## tetragonal SrTiO₃
CHGNet 0.3.0+D3(BJ) (machine-learned potential) results
atomic volume: 12.0 Å^3/atom
expt.: volume = 11.84 Å³/atom (diffraction)

## C54-TiSi₂, (001)-oriented surface, 8.5 Å film
DFT (PBEsol) results
DOS within ~0.2 eV of EF: 0.777 states/eV per atom

## BiSbMnFeO₆ in R3, no. 146
DFT (PBEsol) results
remark: doubtful
DOS within ~0.4 eV of EF: 0.351 states/eV per atom
spin polarisation near the Fermi level: -91.21 %

## ordered Zr₀.₅Ti₀.₅Si₂ in F222, no. 22, neutral vacancy on the Si sublattice (next to 9 Si, 3 Ti and 2 Zr), 36-atom cell
DFT (PBE) results
DOS within ~0.4 eV of EF: 0.451 states/eV per atom

## Mo3CrN4 in P-3m1, (10-10) surface, 12.2 Å film
DFT (PBEsol) results
remark: doubtful
nearest-neighbor distance averaged over all atoms: 2.066 Å
vertical distance between the film's topmost and bottommost nuclei: 11.18 Å
minimum atomic pair distance r_min: 1.890 Å

## diamond cubic Si in Fd-3m, (110) surface, 5.8 Å film, hydrogen-capped
rev-vdW-DF2 results
IP: 4.90 eV

## Ta, (110)-oriented slab, about 14 Å thick, with Ti for the outermost Ta
DFT (r2SCAN) results
total magnetic moment per atom: 0.55 Bohr magnetons per atom

## Nb₆Fe₇ in R-3m, no. 166
DFT (r2SCAN) results
remark: doubtful
enthalpy of formation: -0.02 eV atom⁻¹

## orthorhombic ZnSiN₂ in Pna2₁, no. 33, (100)-oriented surface, 13.1 Å film
DFT-LDA results
remark: doubtful: it includes the strain energy of another functional's geometry
surface formation energy: 2.46 J/m^2

## demicheleite-(I) (BiSI), (010)-oriented surface, 8.4 Å film
BLYP results
remark: doubtful: it includes the strain energy of another functional's geometry
surface formation energy: 0.14 J/m^2

## FePS₃, 2D sheet
AM05 results
IP: 4.84 eV

## ordered InSe₀.₁₂₅S₀.₈₇₅ in Cm, no. 8
PBEsol+D3 results
enthalpy of formation: -0.68 eV atom⁻¹

## ordered Si₀.₅Ge₀.₅ in Cm, no. 8, neutral vacancy on the Ge sublattice (site 5 of 6), 36-atom cell
DFT (PBEsol) results
mean outward displacement of first-shell atoms from the defect site: -0.272 Å
maximum host-atom displacement: 0.537 Å

## HfWC in P3m1, no. 156, (11-20)-oriented surface, 7.7 Å film
DFT (PBEsol) results
DOS within ~0.2 eV of EF: 0.698 states/eV per atom

## GeSi₂N₄ in Cc, no. 9, C substitutional on N (site 4 of 4), 1 in 16
DFT (PBE) results
remark: doubtful: it includes the strain energy of another functional's geometry
ΔE_sub: 2.68 eV

## La₅Pb₃ in P6₃/mcm, no. 193, Al substitutional on Pb, 1 in 12
DFT (PBE) results
ΔE_sub: 1.05 eV

## B2 ScCu in Pm-3m, no. 221
revPBE results
DOS within ~0.2 eV of EF: 0.697 states/eV per atom
average vF: 4.847 10⁵ m/s

## LuH₃O₃ in P6₃, no. 173, Sr substitutional on Lu, 1 in 4
DFT (PBEsol) results
a-axis lattice constant: 6.229 Å
unit cell dimension c: 3.500 Å
average nearest-neighbor distance at the 15-coordinate dopant site: 2.634 Å
relative change in volume per atom: 5.085 %

## ordered In₀.₄Al₀.₆N in R-3m, no. 166, Ti substitutional on In, 1 in 8
DFT (PBE) results
a-axis lattice constant: 3.043 Å
unit cell dimension c: 37.86 Å
average nearest-neighbor distance at the 6-coordinate dopant site: 2.229 Å
relative change in volume per atom: -1.264 %

## BiSbSe2Te, sheet
DFT (r2SCAN) results
electron affinity: 4.60 eV

## Sr2ScVO6 in I4/m, (100) surface, 5.5 Å film
DFT (PBEsol) results
electron affinity: 3.60 eV

## CdZrN₂ in R-3m, no. 166, C substitutional on N, 1 in 14
MACE-MPA-0+D3(BJ) (machine-learned potential) results
ΔE_sub: 2.43 eV

## Cu₃Ir in Pm-3m, no. 221
DFT (PBEsol) results
incompressibility: 217 GPa

## PbSnSe₂ in R-3m, no. 166, (11-20)-oriented surface, 8.7 Å film
DFT (PBE) results
IP: 4.56 eV